Q: What does GW (G0W0@PBE) give for MoWS2Se2 (Cm) (+1.6% uniaxial deformation along [010])?
A: The calculated minimum direct band gap is 1.722 eV.
When MoWS2Se2 (alloy, P63/mmc) is measured, the optical gap is 1.74 eV (nanostructure, UV-Vis absorbance).

Task: estimate the DFT (PBEsol) result for a two-dimensional structure of Pt3SeS5 (+0.75% in-plane biaxial strain) (remark: doubtful).
Answer: electron affinity 4.70 eV

Task: estimate the DFT (PBEsol) result for Ni3PdSi4 (Pmc21) (remark: doubtful: it includes the strain energy of another functional's geometry).
Answer: formation energy per atom -0.55 eV/atom

Q: What does DFT (PBEsol) give for Nb2VN3 (C2/m)?
A: The electronic DOS in a window of about ±0.4 eV centered on the Fermi energy is 0.296 states/eV per atom.

Task: estimate the DFT (PBE) result for wurtzite ZnS (P63mc).
Answer: cell volume per atom 20.6 Å³/atom
In the lab, it shows a volume of 19.81 Å³/atom (diffraction).

Q: What does HSE06@PBE give for ZrPbO3 (Amm2) (+2% biaxial strain parallel to (001), zero out-of-plane strain)?
A: The calculated minimum direct band gap is 3.983 eV.

Task: estimate the SevenNet-l3i5 (machine-learned potential) result for PdPt3GeSi3 (Pm) (+1% uniaxial deformation along [100]).
Answer: energy difference ΔE with respect to the unstrained lattice 0.494 meV atom⁻¹ and uniaxial stress σ (positive in tension) 1.012 GPa

Q: What does MACE-MPA-0 (machine-learned potential) give for AlScLa2O6 (Fm-3m) (remark: without LO-TO splitting)?
A: The highest optical phonon frequency at Γ is 768 cm⁻¹.